Computed values

PBEsol predicts that Zr2GaAl3 (space group R-3m) has an atomic volume of 17.1 A^3/atom. As measured, unstrained Cu2ZnSnS4 (I-4) has a volume of 20.02 Å³/atom (293 K, diffraction). r2SCAN predicts that kesterite Cu2ZnSnS4 (+1% uniaxial strain along [001]) has an atomic volume of 19.9 A^3/atom. r2SCAN predicts that ScAg (space group Cmcm) has a theoretical band-gap energy of 0.00 eV. vdW-DF-cx gives intermetallic Ni2AuZn (space group C2/m) a net magnetic moment μ of 0.00 μB per atom.